formula; space group; system; functional; result; measured
Ge3Se2S; P3m1, no. 156; -; r2SCAN+rVV10; static permittivity that screens a point charge 54.3; -
W9Au6Si16; I4/mmm, no. 139; (001) surface plane, differently terminated; r2SCAN meta-GGA; surface energy 1.23 J/m²; -
CaSnAs2; R-3m; (10-14) surface; r2SCAN+rVV10; surface energy 0.50 J/m²; -
Sb4As2Te3; P-3m1, no. 164; -; r2SCAN+D4; "shear modulus 23 GPa; Young's modulus 57 GPa"; -
MgCoCrO4; P4122, no. 91; -; HSE06 hybrid DFT; calculated band gap 3.88 eV; -
scheelite-type ErVO4; -; -; derived from HSE06, and from the study of doping limits (r2SCAN, against HSE06's band edges); span between the two doping limits 3.35 eV; -
Ba2NbO4; I4/mmm, no. 139; -; r2SCAN+rVV10; energy of formation -3.09 eV per atom; -
ε-ZrH2; I4/mmm, no. 139; -; r2SCAN meta-GGA; volume 9.2 Å³ per atom; volume 9.25 Å³/atom (diffraction)
Sr3Pr4O9; P-3m1, no. 164; -; r2SCAN meta-GGA; energy of formation -3.34 eV per atom; -
PbBiSc5Ti11O32; Cm, no. 8; -; r2SCAN meta-GGA; energy of formation -3.25 eV per atom; -
YZr8N9; I4/mmm; slab: large; RPBE; adsorption energy of H by RPBE -0.18 eV; -
Ru2Ir2Cu; P-3m1, no. 164; -; r2SCAN meta-GGA; calculated band gap 0.00 eV; -
Tl2Mg12Cd4InAlSe18; Pm, no. 6; -; SCAN; energy of formation -1.12 eV per atom; -
TiGeSi; Cmcm, no. 63; -; DFT (PBEsol); energy of formation -0.59 eV per atom; -
HfTaN3; I4/m; no spin; r2SCAN meta-GGA; energy of formation -1.44 eV per atom; -
Cu5GaRuV6O23; P21; -; r2SCAN+U+rVV10; "largest atomic moment 1.62 μB; magnetisation 0.23 T"; -